Computed values

GGA-PBE gives δ-TiH2 [Fm-3m] an atomic volume of 7 Å³/atom. As measured, TiH2 (Fm-3m) has a volume of 7.42 Å³/atom (diffraction).

r²SCANh predicts that Ba4HfTi3O12 [Cm, monoclinic] has an atomic volume of 13 Å³/atom.

r²SCAN gives NaScTi2O6 [R3, rhombohedral] an atomic volume of 11 Å³/atom.

GGA-PBE predicts that RbBaNbO4 [P-3m1, trigonal] has an atomic volume of 20 Å³/atom.

r²SCAN predicts that Co2(OH)3Br [R-3m, rhombohedral] has an atomic volume of 11 Å³/atom.

r²SCAN+rVV10 predicts that Rb2InBr5 [Cmcm, orthorhombic] has an atomic volume of 37 Å³/atom.

r²SCAN+U predicts that BeCo4O5 [I-4m2, tetragonal] has an atomic volume of 11 Å³/atom.

r²SCAN+U predicts that KPdCrF6 [Cc, monoclinic] has an atomic volume of 14 Å³/atom.

r²SCAN gives FeCr2N4 [Fd-3m] an atomic volume of 10 Å³/atom.

r²SCAN+U+rVV10 gives Cs4Ni3PdCl12 [Im-3m, cubic] an atomic volume of 24 Å³/atom.

r²SCAN gives HfTiRu2 [P4/mmm] an atomic volume of 16 Å³/atom.

GGA-PBE predicts that CsRbGa2S4 [C2, monoclinic] has an atomic volume of 32 Å³/atom.

r²SCAN gives Ba2YAuO4 [P4/mmm] an atomic volume of 20 Å³/atom.

GGA-PBE predicts that Tl2GeTe5 [I4/mcm, tetragonal] has an atomic volume of 34 Å³/atom.

GGA-PBE predicts that Gd2AuAl6Si4 [R-3m, rhombohedral] has an atomic volume of 20 Å³/atom. Measurements on it find a volume of 19.58 Å³/atom (293 K, diffraction).

r²SCAN+U gives Li2V3O5 [C2/m] an atomic volume of 9 Å³/atom.